Simulation summary

Crystal & Space group & experiment & Functional & Remark & Result \\
\hline
Pt$_{3}$Nb & Pm$\bar{3}$m & - & r2SCAN & the magnetic order is undecided & max. atomic moment 0.61 μ_B; J$_{s}$ 0.00 T; absolute DOS spin polarization at E$_{F}$ 0.00 %; energy of the lowest non-ferromagnetic order relative to the ferromagnetic state -3 meV per magnetic atom \\
CuAg$_{2}$F$_{6}$ & P2/m & - & r2SCAN & - & max. atomic moment 1.03 μ_B; J$_{s}$ 0.00 T; energy of the lowest non-ferromagnetic order relative to the ferromagnetic state -43 meV per magnetic atom \\
RuFeNiMgO$_{6}$ & R3 & - & r2SCAN & - & max. atomic moment 3.80 μ_B; J$_{s}$ 0.69 T; energy of the lowest non-ferromagnetic order relative to the ferromagnetic state -171.4 meV per magnetic atom \\
FeCoSe$_{3}$ & Pmn2$_{1}$ & - & r2SCAN+rVV10 & - & max. atomic moment 3.08 μ_B; J$_{s}$ 0.00 T; absolute DOS spin polarization at E$_{F}$ 0.00 %; energy of the lowest non-ferromagnetic order relative to the ferromagnetic state -40 meV per magnetic atom \\
RuAuLaO$_{4}$ & Pmc2$_{1}$ & - & r2SCAN & - & max. atomic moment 1.39 μ_B; J$_{s}$ 0.00 T; absolute DOS spin polarization at E$_{F}$ 0.00 %; energy of the lowest non-ferromagnetic order relative to the ferromagnetic state -98 meV per magnetic atom \\
lanthanum chromium oxide & Imma, No. 74 & LaCrO3 (Pnma): ordered moment 2.49 μB (powder, for Cr, neutron diffraction) & r2SCAN+U & - & max. atomic moment 2.36 μ_B; J$_{s}$ 0.00 T; energy of the lowest non-ferromagnetic order relative to the ferromagnetic state -68 meV per magnetic atom \\
NbTaIrO$_{7}$ & Cm & - & r2SCAN+rVV10 & - & max. atomic moment 0.25 μ_B; J$_{s}$ 0.01 T; absolute DOS spin polarization at E$_{F}$ 25 %; energy of the lowest non-ferromagnetic order relative to the ferromagnetic state -7 meV per magnetic atom \\
Al$_{3}$RuCr & P4mm & - & r2SCAN & - & max. atomic moment 3.33 μ_B; J$_{s}$ 0.00 T; absolute DOS spin polarization at E$_{F}$ 0.00 %; energy of the lowest non-ferromagnetic order relative to the ferromagnetic state -190 meV per magnetic atom \\
Fe$_{2}$Zn$_{3}$GeS$_{8}$ & Pc & - & HSE06 & - & max. atomic moment 3.73 μ_B; J$_{s}$ 0.00 T; energy of the lowest non-ferromagnetic order relative to the ferromagnetic state -333 meV per magnetic atom \\
ZrHf$_{2}$FeN$_{5}$ & Cm & - & r2SCAN & - & max. atomic moment 3.23 μ_B; J$_{s}$ 0.00 T; absolute DOS spin polarization at E$_{F}$ 64 % \\
MoAsO$_{4}$ & P2$_{1}$/c & - & r2SCAN+U & - & max. atomic moment 0.43 μ_B; J$_{s}$ 0.00 T; energy of the lowest non-ferromagnetic order relative to the ferromagnetic state -6 meV per magnetic atom \\
TcTa$_{2}$O$_{7}$ & I$\bar{4}$m2 & - & r2SCAN & - & max. atomic moment 1.56 μ_B; J$_{s}$ 0.00 T; energy of the lowest non-ferromagnetic order relative to the ferromagnetic state -103 meV per magnetic atom \\